DFT results

- MoRuHg in I4mm: PBEsol formation energy 0.22 eV per atom
- niobium cadmium bromide NbCdBr4 in C2/m, no. 12: HSE06+D3(BJ) formation energy -0.85 eV per atom
- ordered YCo2Al0.5Ga1.5 in Amm2, no. 38: PBEsol formation energy -0.43 eV per atom
- sodium indium sulfide NaInS2 in P3m1, no. 156: r2SCAN formation energy -1.03 eV per atom
- ordered Cs1.5Rb0.5Te in P-4m2, no. 115: PET-OMat-S (machine-learned potential) formation energy -1.04 eV per atom
- Ti-Pd-Au compound TiPdAu in I4mm, no. 107: HSE06 formation energy -0.69 eV per atom
- Pb3S2Se in C2/c, no. 15: HSE06 formation energy -0.58 eV per atom
- manganese copper fluoride MnCuF6 in R-3, no. 148: LDA (remark: not the ground state; doubtful: the cell isn't fully relaxed) formation energy -2.23 eV per atom
- Ti-Ta compound Ti5Ta in P-62m, no. 189: LDA formation energy 0.06 eV per atom
- Sc-Hf-Zn-In compound ScHfZnIn in P4mm, no. 99: MS0 formation energy -0.34 eV per atom
- Zr2Ru in P-3m1: rev-vdW-DF2 (remark: doubtful: it includes the strain energy of another functional's geometry) formation energy -0.32 eV per atom
- ordered TiVGe0.5Si0.5 in P4mm, no. 99: MACE-MPA-0 (machine-learned potential) formation energy -0.64 eV per atom
- Y-Au compound YAu5 in P6/mmm, no. 191: MACE-MPA-0 (machine-learned potential) formation energy -0.36 eV per atom
- ordered Mg0.25Cd0.5Zn0.25Se in Cm, no. 8: r2SCAN formation energy -0.94 eV per atom
- ordered Ca0.5Sr1.5Zn in P4mm, no. 99: SCAN (remark: doubtful: it includes the strain energy of another functional's geometry) formation energy -0.16 eV per atom
- Ga3CuSb2Te2 in P-4m2, no. 115: SOGGA formation energy -0.14 eV per atom
- MgSeO4 in I-4: PBEsol formation energy -1.45 eV per atom; vs experiment: MgSeO4 (phase not stated): formation enthalpy = -968.51 kJ/mol, or -1.673 eV/atom (298 K)
- FeCaOS in P2_1, no. 4: PBEsol formation energy -1.62 eV per atom
- AlB2-type HfB2 in P6/mmm: PET-OMat-S (machine-learned potential) formation energy -1.00 eV per atom; vs experiment: formation enthalpy = -329 kJ/mol (298 K)
- In2SnBr2I2 in C2/m: r2SCAN formation energy -0.76 eV per atom
- AlRh in I41/amd: LDA formation energy -0.74 eV per atom; vs experiment: AlRh (Pm-3m): formation enthalpy = -212.7 kJ/mol, or -1.102 eV/atom (powder, direct synthesis calorimetry)
- Al2Ga3N3Sb2 in R3m, no. 160: HSE06 formation energy -0.34 eV per atom
- ordered BaTeSe0.5S0.5 in P1, no. 1: PBEsol formation energy -1.28 eV per atom
- Mg-Rh-Ag compound Mg3RhAg2 in P4/mmm, no. 123: r2SCAN formation energy -0.33 eV per atom